Calculated properties

We ran r2SCAN+rVV10 on antimony orthophosphate (SbPO$_4$) (P2$_1$/m, no. 11) and found that its field gradient Vzz (Sb) is -34.8 ×10²¹ V/m², its field gradient's asymmetry (Sb) is 0.01, its quadrupole coupling size (Sb) is 456 MHz, its highest NQR line (Sb) is 137 MHz, its field gradient Vzz (P) is 2.07 ×10²¹ V/m² and its field gradient's asymmetry (P) is 0.47.

When SrRhIrGe$_2$ (P4/nmm, no. 129) is calculated with HSE06, the computed band gap is 0.00 eV.

We ran HSE06 on CaMnOSe (Cmc21) and found that its computed band gap is 3.25 eV.

Experiment gives TlI (Cmcm) a Debye temperature of 103 K (polycrystal, calorimetric, specific heat at 1.7-20 K). We ran r2SCAN+rVV10 on rock-salt thallium monoiodide and found that its bulk over shear modulus is 2.73, its longitudinal sound speed is 2.05 km/s, its transverse sound speed is 1.02 km/s, its mean sound speed is 1.14 km/s, its Debye temperature is 98 K and its minimum lattice thermal conductivity is 0.19 W/(m K).

When K$_3$La$_2$AcSe$_6$ (C2/m, no. 12) is calculated with r2SCAN+rVV10, the distance to the next valence band is 0.00 eV.

When Zr$_3$Ti$_2$Zn$_3$ (Immm, no. 71) is calculated with r2SCAN, the elastic constant (C44) is 19.7 GPa, the elastic constant (C55) is 69.6 GPa and the elastic constant (C66) is 70.1 GPa.

When NbV2Sn (P4/mmm) is calculated with r2SCAN, the states at the Fermi level is 0.49 per eV per atom.

We ran r2SCAN on Sr$_2$PdSn$_2$ (C2/m, no. 12) and found that its wavelength (dip in reflectance) is 720 nm and its reflectance (dip in reflectance) is 43 %.

We ran r2SCAN on Cs$_2$MnGaH$_6$ (P$\bar{3}$m1, no. 164) and found that its electron mass (in the ab plane) is 2.8 m_e and its electron mass (along c) is 0.77 m_e.

When matlockite-type CeOBr is calculated with r2SCAN+rVV10, the nearest neighbours (Ce–O) is 2.36 Å and the nearest neighbours (Ce–Br) is 3.25 Å.

When LiRhH$_3$ (Pm$\bar{3}$m, no. 221) is calculated with r2SCAN, the states at the Fermi level is 0.12 per eV per atom.

We ran r2SCAN on LaPt$_2$Ga$_2$ (I4/mmm, no. 139) and found that its states at the Fermi level per eV per atom of its element (La 5d) is 0.79, its states at the Fermi level per eV per atom of its element (La 4f) is 0.13, its states at the Fermi level per eV per atom of its element (Pt 5d) is 0.30, its states at the Fermi level per eV per atom of its element (Ga 4s) is 0.064 and its states at the Fermi level per eV per atom of its element (Ga 4p) is 0.55.

We ran r2SCAN on Zr3Mn2Cu (P4/mmm) and found that its mean Bader charge (Zr) is 0.98 e, its mean Bader charge (Mn) is -0.84 e and its mean Bader charge (Cu) is -1.25 e.

We ran r2SCAN on CaPd6Ga12 (R-3m) and found that its quadrupole coupling size (Pd) is 16.7 MHz and its highest NQR line (Pd) is 4.43 MHz.

When Mn$_2$Co$_2$RhIrAl$_2$ (P$\bar{4}$m2, no. 115) is calculated with r2SCAN, the unscreened plasma energy of free electrons is 2.33 eV, the lowest plasmon is 18.12 eV, the sunlight absorbed by an opaque piece is 49 %, the daylight through a 10 nm film is 22 %, the width of hyperbolic range is 0.00 eV and the mean interband ε2 from 800 to 2500 nm is 27.

When Th2IrAs2 (P63/mmc) is calculated with r2SCAN, the volume is 23.8 Å³ per atom.

We ran r2SCAN on La$_4$Rh (Pm, no. 6) and found that its plasma frequency is 1.57 eV, its rms Fermi velocity is 1.72 ×10⁵ m/s, its resistivity times mean free path is 36.7 ×10⁻¹⁶ Ω m², its lowest plasma frequency is 1.53 eV, its highest plasma frequency is 1.61 eV and its resistivity times mean free path along best axis is 35.3 ×10⁻¹⁶ Ω m².

We ran r2SCAN on CrB-type PrGa and found that its nearest neighbours (Ga–Ga) is 2.62 Å and its nearest neighbours (Pr–Ga) is 3.19 Å.

We ran r2SCAN on SrCa2RhIn (P4/mmm) and found that its electrons per atom (filled shells, Rh 4d) is 8.9, its band centre from the Fermi level (filled shells, Rh 4d) is -2.09 eV, its electrons per atom (filled shells, In 5s) is 1.5, its band centre from the Fermi level (filled shells, In 5s) is -5.34 eV, its electrons per atom (filled shells, In 5p) is 3.0 and its band centre from the Fermi level (filled shells, In 5p) is -1.54 eV.

We ran r2SCAN+rVV10 shifted to the HSE06 gap on Rb$_2$CuMnS$_4$ (Fddd, no. 70) and found that its refractive index at 589 nm (along a) is 2.01, its refractive index at 589 nm (along b) is 2.20 and its refractive index at 589 nm (along c) is 2.40.

We ran r2SCAN on pyrite FeS2 (Pa-3) and found that its field gradient Vzz (Fe) is -3.56 ×10²¹ V/m², its field gradient's asymmetry (Fe) is 0.00, its field gradient Vzz (S) is 16.5 ×10²¹ V/m², its field gradient's asymmetry (S) is 0.00, its quadrupole coupling size (S) is 27.7 MHz and its highest NQR line (S) is 13.9 MHz.

We ran r2SCAN on Fe$_2$CoB$_2$ (P4/mbm, no. 127) and found that its interband ε2 (0.5 eV) is 45, its interband ε2 (0.75 eV) is 43, its interband ε2 (1 eV) is 39, its interband ε2 (1.25 eV) is 29, its interband ε2 (1.5 eV) is 21 and its interband ε2 (2 eV) is 19.

When CaPtZn (P63/mmc) is calculated with r2SCAN, the computed band gap is 0.00 eV.

We ran r2SCAN on MgRh$_3$Ga$_2$ (P$\bar{3}$m1, no. 164) and found that its absorption of a small sphere in water (400 to 700 nm) is 16 μm²/μm³ and its absorption of a small sphere in water (700 to 1350 nm) is 6.4 μm²/μm³.

We ran r2SCAN on CaLa$_2$Cu$_2$Zn$_2$Si$_4$ (Immm, no. 71) and found that its reflectance (450 nm) is 48 %, its reflectance (550 nm) is 52 %, its reflectance (633 nm) is 50 % and its reflectance (650 nm) is 49 %.

Measurements on Cu2MgO3 (Pmmn) find a band gap of 1.0 eV. When güggenite (Cu$_2$MgO$_3$) is calculated with HSE06, the computed least direct gap is 3.66 eV.

When NiRh2Ir2 (Immm) is calculated with r2SCAN, the interband ε2 (3 eV) is 17 and the interband ε2 (5 eV) is 5.0.

We ran r2SCAN on YSi$_4$B$_{18}$C (C2/m, no. 12) and found that its mean Bader charge (Y) is 1.88 e, its mean Bader charge (Si) is 1.06 e, its mean Bader charge (B) is -0.25 e and its mean Bader charge (C) is -1.59 e.

When AgMnIrCl$_6$ (P$\bar{3}$1c, no. 163) is calculated with r2SCAN+U, the distance to the next valence band of its spin is 0.00 eV.

We ran r2SCAN on TiMnRuGe (I$\bar{4}$m2, no. 119) and found that its log moment slope with log volume is 1.16 and its hydrostatic bulk modulus is 168 GPa.

When CsK$_3$Ag$_2$As$_2$ (Pm, no. 6) is calculated with r2SCAN+rVV10 shifted to the HSE06 gap, the computed onset above band gap is 0.30 eV, the onset of direct absorption at 10 per μm is 2.38 eV, the direct absorption at 589 nm is 3.9 per μm and the efficiency of an ideal solar cell 0.5 μm thick by direct absorption is 20.9 %.

We ran r2SCAN on HoRhSn (P-62m) (remark: 4f levels left out) and found that its computed band gap is 0.00 eV.